We ran HSE06 on monoclinic Au3Cu4In2 [C2/m] (fixed Au3Ag4In2 cell) and found that its calculated band gap is 0.00 eV.

We ran LDA on tetragonal Na2HCl [P4/mmm] and found that its calculated smallest direct gap is 3.784 eV.

Experiment gives AgCd2GaS4 (Pmn21) a = 8.139, b = 6.939, c = 6.601 Å (293 K, diffraction, on the paper's own axes). Experiment gives unstrained AgCd2GaS4 (orthorhombic, Pmn21) a density of 4.7557 g/cm³ (X-ray density). When wurtz-stannite AgCd2GaS4 (biaxial ε_∥ = -1.5%, (001) plane) is calculated with r²SCAN, the lattice constant a is 8.053 Å, the lattice constant b is 6.824 Å, the lattice constant c is 6.724 Å, the density is 4.770 g/cm³, the mean distance to the nearest neighbour is 2.368 Å and the shortest distance from S to its first shell of neighbours is 2.273 Å.

We ran PBEsol on rhombohedral Ga4Al3P3Sb4 [R3m] (biaxial ε_∥ = +1.6%, (0001) plane) and found that its volume is 25.7 Å³ per atom.

When tetragonal TiMnIrNi [P4_2/mmc] is calculated with PET-OMat-S (machine-learned potential), the formation energy is -0.49 eV per atom.

We ran TASK on Ti2GaN [P63/mmc] (+1.5% uniaxial strain along [0001]) and found that its calculated band gap is 0.00 eV.

We ran LDA (VWN) on Ti2PtAl3 [Cmmm] (+4.5% shear strain between [100] and [010]) and found that its calculated band gap is 0.00 eV.

We ran LDA on rhombohedral Sb3AsS3 [R-3m] and found that its density of states within about 0.4 eV of the Fermi level is 0.103 states/eV per atom.

We ran AK13 on rhombohedral ordered Sn0.5Si1.5O3 [R-3] and found that its mean electronic relative permittivity is 4.178 and its long-wavelength refractive index (mean over directions) is 2.044.

When triclinic Li2TlGaSe2Te2 [P1] is calculated with PET-OMAD-S (machine-learned potential), the volume is 27.8 Å³ per atom.

When trigonal Si5Ge6C [P3m1] (uniaxially strained by +1.5% along [0001], zero transverse strain) is calculated with LDA, the calculated band gap is 0.00 eV.

When hexagonal KCuH3 [P6_3/mmc] is calculated with PET-OMat-S (machine-learned potential), the shear modulus (Hill average) is 17.17 GPa, the Young's modulus (Hill average) is 43.09 GPa, the elastic constant C11 is 45.82 GPa, the elastic constant C12 is 16.04 GPa, the elastic constant C13 is 3.72 GPa and the elastic constant C33 is 148.2 GPa.

When Pb3Ge2Sn [I-4m2] is calculated with PBEsol (remark: doubtful: two programs disagree under PBEsol), the Poisson's ratio (Hill average) is 0.360, the transverse speed of sound in a polycrystal is 1.295 km/s and the elastic Debye temperature is 134.6 K.

When AsS2 [P63/mmc] is calculated with HSE12s, the density of states within about 0.2 eV of the Fermi level is 0.459 states/eV per atom.

When RbIrSbO6 [P312] is calculated with N12, the density of states within about 0.2 eV of the Fermi level is 0.434 states/eV per atom, the spin polarisation near the Fermi level is 48.90 % and the largest spin moment on one atom is 1.254 μB.

We ran PET-OMAD-S (machine-learned potential) on monoclinic Ga7P6Sb [Cm] and found that its elastic Debye temperature is 362.0 K.

We ran LDA on tetragonal La2MnPt3As4 [P-4m2] (FM) and found that its magnetic moment is 0.36 μB per atom.

We ran HSE06+D3(BJ) on trigonal NbPt2SSe5 [P3m1] (remark: doubtful: it includes the strain energy of another functional's geometry) and found that its formation energy is -0.58 eV per atom.

When Si3C2 [I-4m2] is calculated with OFR2 (remark: doubtful: it includes the strain energy of another functional's geometry), the formation energy is 0.65 eV per atom.

When orthorhombic Hf3Rh [Cmcm] is calculated with LDA, the volume is 18.7 Å³ per atom.

We ran HSEsol on monoclinic Hf5CrN6 [C2/m] (remark: not the ground state) and found that its largest spin moment on one atom is 2.427 μB.

When cubic CoPt7 [Fm-3m] (biaxial ε_∥ = -2%, (001) plane) is calculated with PBEsol+DMFT, the largest lasting moment of a d shell in the paramagnet is 1.859 μB and the largest instantaneous moment of a d shell is 1.994 μB.

When SrO (Fm-3m) is measured, the volume is 17.18 Å³/atom (diffraction). When rock-salt SrO is calculated with AM05, the volume is 17.0 Å³ per atom.

We ran HSE06 on trigonal La2Al2Pb3Ge [P3m1] (-1.6% strain applied along the [11-20] axis) and found that its volume is 28.2 Å³ per atom.

We ran HSE06 on RbPbRhF6 [F-43m] and found that its volume is 15.3 Å³ per atom.

We ran HISS on tetragonal Ta5WMn4 [P4/mmm] (pressurized to 12 GPa) and found that its volume is 14.1 Å³ per atom.

We ran r²SCAN on tetragonal Zn2ScPN4 [I-4] and found that its volume is 11.3 Å³ per atom.

When cubic TiCu5 [F-43m] is calculated with HISS, the calculated band gap is 0.00 eV.

We ran RPA@r2SCAN on hexagonal Hf5Ta [P-62m] and found that its formation energy is 0.09 eV per atom.

In the lab, K2O (Fm-3m) shows a volume of 22.22 Å³/atom (diffraction). When antifluorite K2O is calculated with r2SCAN+D4, the volume is 21.3 Å³ per atom.

When triclinic C6H12N2O8 [P-1] (pressurized to 6 GPa) is calculated with rVV10 (remark: doubtful), the electron effective mass is 3.12 electron masses.

When rhombohedral CaSbO3 [R-3] (sheared by +4.5% between the [11-20] and [0001] axes) is calculated with HSE06, the calculated smallest direct gap is 3.000 eV, the median energy of the optical transitions is 7.949 eV, the energy relative to the unstrained cell is 5.124 meV/atom and the shear stress is 2.632 GPa.